Task: estimate the evGW0@r2SCAN result for Cd4GeSiO8 (P2/m) (+0.8% biaxial strain in the (010) plane).
Answer: theoretical smallest direct gap 2.115 eV

Q: What does DFT-r2SCAN give for Fe2Co7 (P-31m)?
A: The theoretical band gap is 0.00 eV.

Task: estimate the SCAN+rVV10 result for trigonal VW2S5Te (No. 156).
Answer: net magnetic moment μ 0.10 μB per atom

Task: estimate the OFR2 result for orthorhombic iodine(V) fluoride (No. 36) (remark: doubtful).
Answer: average electron effective mass 1.39 m₀

Task: estimate the DFT-PBEsol result for hexagonal YPo (No. 194).
Answer: wavenumber of the lowest-lying optical phonon at the Brillouin zone centre (negative if imaginary) 79.97 cm⁻¹

Task: estimate the DFT-PBEsol result for tetragonal Ru4La2GeSb3 (No. 115).
Answer: formation enthalpy -0.51 eV per atom

Q: What does DFT-r2SCAN give for orthorhombic Ga2AlAs3 (gallium aluminum arsenide) (No. 36)?
A: The volume is 22.8 Å³/atom.

Task: estimate the DFT-HSE06 result for trigonal TiCuB (titanium copper boride) (No. 164) (remark: doubtful: the average over energy may be far from the value at the Fermi level itself, and can even change the other way).
Answer: N(E) within ~0.2 eV of E_F 0.304 states/eV per atom

Q: What does DFT-r2SCAN give for tetragonal Sc2SnTe (scandium tin telluride) (No. 122)?
A: The density is 3.894 g cm⁻³, the mean NN distance is 2.832 Å, the lattice constant a is 6.507 Å, the c-axis length is 13.54 Å and the average nearest-neighbor distance at the 4-coordinate Sc site is 2.857 Å.

Q: What does MACE-MPA-0 (machine-learned potential) give for BaPbAl4S8 (P422)?
A: The volume is 24.9 Å³/atom.

Task: estimate the GW (G0W0 from HSE06) result for cubic nickel difluoride (No. 205) (at the lattice parameters of PdF2).
Answer: theoretical band gap 7.27 eV
Measurements on unstrained NiF2 (P42/mnm) find a band gap of 9.0 eV.

Q: What does MACE-MPA-0 (machine-learned potential) give for Nb4O5 (I4/m)?
A: The c44 is 32.43 GPa, the ν_H is 0.424, the longitudinal wave velocity of the polycrystalline aggregate is 5.660 km s⁻¹, the polycrystalline shear wave velocity is 2.053 km s⁻¹ and the elastic Debye temperature θ_D is 309.2 K.

Q: What does DFT-r2SCAN give for monoclinic Sr2Pt6Sn intermetallic (No. 12)?
A: The formation enthalpy is -0.71 eV per atom.

Q: What does MACE-MPA-0 (machine-learned potential) give for trigonal Ag2PdAl3 intermetallic (No. 156)?
A: The formation enthalpy is -0.19 eV per atom.

Q: What does MACE-MPA-0 (machine-learned potential) give for tetragonal PtNi2CuRu4 intermetallic (No. 99)?
A: The volume is 13.2 Å³/atom.

Q: What does DFT-PBEsol give for hexagonal MgAuP (magnesium gold phosphide) (No. 194)?
A: The volume is 18.0 Å³/atom.

Task: estimate the DFT-PBEsol result for rhombohedral Ag2NiAl4 intermetallic (No. 166) (remark: without LO-TO splitting).
Answer: highest optical phonon frequency at Γ 293 cm⁻¹

Task: estimate the TM result for kyanite (Al2SiO5) (P-1) (+3% uniaxial strain along [010]).
Answer: theoretical smallest direct gap 5.757 eV
In experiments on unstrained Al2SiO5 (kyanite, P-1), the band gap is 9.4 eV (300 K, normal-incidence specular reflectance).

Task: estimate the DFT-PBEsol result for tetragonal Fe2CoAlC (iron cobalt aluminum carbide) (No. 123).
Answer: formation enthalpy -0.26 eV per atom

Q: What does DFT-HSE06 give for trigonal CsGeSbI6 (No. 163)?
A: The formation enthalpy is -0.73 eV per atom.

Task: estimate the SevenNet-0 (machine-learned potential) result for monoclinic La6HfSc2 intermetallic (No. 12).
Answer: volume 32.2 Å³/atom

Task: estimate the AM05 result for cubic indium(II) telluride (No. 225) (+1.2% strain applied along the [111] axis).
Answer: volume 29.9 Å³/atom
In experiments on unstrained InTe (Fm-3m), the volume is 29.22 Å³/atom (diffraction).

Task: estimate the PET-OMAD-S (machine-learned potential) result for orthorhombic MgRh4Ga3 intermetallic (No. 65).
Answer: volume 13.6 Å³/atom

Q: What does vdW-DF-cx give for KHCl2 (P21/m)?
A: The formation enthalpy is -1.45 eV per atom.

Q: What does DFT-PBEsol give for monoclinic K2PbCd2Te4 (potassium lead cadmium telluride) (No. 12) (+2% strain along the [100] axis, no transverse cell relaxation)?
A: The theoretical band gap is 0.97 eV.

Task: estimate the DFT-HSE06 result for rhombohedral RaPtCl6 (radium platinum chloride) (No. 166).
Answer: formation enthalpy -1.34 eV per atom

Q: What does DFT-r2SCAN give for cubic Ag12In3Bi intermetallic (No. 229) (-3.6% strain applied along the [001] axis)?
A: The theoretical band gap is 0.00 eV.

Q: What does PET-OMat-S (machine-learned potential) give for HfVNi4 (Pmmn)?
A: The formation enthalpy is -0.32 eV per atom.

Task: estimate the SevenNet-0 (machine-learned potential) result for orthorhombic Ba2Sc2O5 (barium scandium oxide) (No. 55) (at p = 6 GPa).
Answer: volume 15.3 Å³/atom

Task: estimate the SCAN+rVV10 result for rhombohedral PbCd3Te4 (lead cadmium telluride) (No. 160) (at the lattice parameters of PbZn3Te4).
Answer: m_h* (harmonic average over directions) 0.412 m₀

Q: What does OFR2 give for tetragonal Hf4Mn intermetallic (No. 87) (at the lattice parameters of Ta4Mn)?
A: The N(E) within ~0.2 eV of E_F is 0.888 states/eV per atom.

Q: What does MACE-MPA-0 (machine-learned potential) give for Ba4PbO5 (I4/m)?
A: The modulus of rigidity (Hill average) is 34.09 GPa, the VRH-averaged elastic modulus E is 87.81 GPa, the c11 is 119.5 GPa, the c12 is 45.97 GPa, the c13 is 43.42 GPa and the c33 is 117.0 GPa.